Calculated properties

BrISr in P4/nmm was studied in HSEsol, where its mean atomic volume equals 33.5 Å³ per atom.
CuScS2 in P3m1 was studied in r2SCAN, where its mean atomic volume equals 18.1 Å³ per atom. When it is measured, the volume is 18.40 Å³/atom (diffraction).
OTi₃ in P6₃/mcm was studied in PBEsol, where its mean atomic volume equals 13.5 Å³ per atom. Experiment gives OTi3 (P-31c) a volume of 13.72 Å³/atom (diffraction).
Within r2SCAN, AsTe₄TlYb₂ in Cmm2 is found to have a mean atomic volume of 31.5 Å³ per atom.
Within PBE, KErTe2 in R-3m is found to have a mean atomic volume of 35.6 Å³ per atom. Experiment gives KErTe2 (R-3m) a volume of 34.06 Å³/atom (diffraction).
ZnCN2 in P63/mmc was studied in r2SCAN, where its mean atomic volume equals 10.6 Å³ per atom. As measured, ZnCN2 (I-42d) has a volume of 13.16 Å³/atom (293 K, diffraction).
Hf₂Sb₃Zr₃ in P6₃/mcm was studied in r2SCAN, where its mean atomic volume equals 22.2 Å³ per atom.
Within r2SCAN, AuLuPb in Pnma (ISPIN = 1) is found to have a mean atomic volume of 23.9 Å³ per atom.
Ba₃H₃P in Pm3̄m was studied in r2SCAN+rVV10, where its mean atomic volume equals 33.2 Å³ per atom.
Within PBE, Lu₄Ni in P2₁/c is found to have a mean atomic volume of 25.1 Å³ per atom.
FeS₅Sn₂ in C222₁ was studied in r2SCAN, where its mean atomic volume equals 25.1 Å³ per atom.
CNi₂SiTa₃ in Fd3̄m was studied in r2SCAN, where its mean atomic volume equals 12.8 Å³ per atom.
OOs₃Zr₅ in P6₃/mcm was studied in r2SCAN, where its mean atomic volume equals 17.1 Å³ per atom.
Within r2SCAN, B₂Ca₃N₄ in C2/m is found to have a mean atomic volume of 14.6 Å³ per atom.
Within r2SCAN0, BeF₃Li in Pnma is found to have a mean atomic volume of 7.4 Å³ per atom.
K₁₇Pb₂ in P4/mmm was studied in r2SCAN, where its mean atomic volume equals 70.2 Å³ per atom.